Calculated properties

At the PBEsol level, Hf incorporated on the Lu sublattice (HfLu) in hexagonal LuCuO$_{2}$ (lutetium copper oxide) (space group No. 194) (1 in every 8 substituted) (remark: doubtful: the cell's symmetry or starting geometry may have kept it from a lower structure) shows a substitution energy of 1.89 eV. At the HSE06 level, the (010) surface of AgZnInTe3 (space group Cm) (4.5 Å film) shows an electron affinity of 3.35 eV. At the r2SCAN+D3(BJ)-ATM level, Si substituting for Ge (site 2 of 3) in CaGeO3 wollastonite (space group P-1) (1 in 6) shows a substitution energy of -3.77 eV. At the HSE06 level, Al substituting for P in Ag3PS4 (space group Pmn21) (1 in 4) shows a calculated widest gap near the Fermi level of 2.127 eV and a calculated gap between filled and empty levels of 0.000 eV. In the lab, undoped Ag3PS4 (Pmn21) shows an optical gap of 2.43 eV (at room temperature, by diffuse reflectance).